ordered Cd0.2Zn0.8Se in R3m, #160, -1.5% biaxial strain in (0001), no Poisson relaxation / WC / reciprocal of the direction-averaged inverse hole effective mass 0.332 m0
Cs2CrMnF10 in Pmc21 / PBE+U / net magnetization 0.0 μB/atom
NaAgO2 in C2/m, +1.5% shear strain between [010] and [100] / PBEsol (remark: without LO-TO splitting) / ω_max(Γ) 579 1/cm
rock-salt titanium nitride / RPBE / volume 10 Å³ per atom [experiment: volume = 9.49 Å³/atom (diffraction)]
In2AlGaO6 in R3, +1% biaxial strain in the (0001) plane / PBEsol / εzz (z normal to the (0001) plane) -0.798 %
RbLiMnO2 (rubidium lithium manganese oxide) in C2/m, #12 / r2SCAN / net magnetization 0.0 μB/atom
Ge3Si2C in Imm2, #44, uniaxial strain ε = +3% along [001] / PBEsol / average DOS within approximately ±0.2 eV of the Fermi level 0.082 states/eV per atom
ordered Cs0.75Rb0.25Cl in Cmmm, #65, uniaxial strain ε = +1% along [010] / PBE / volume 36 Å³ per atom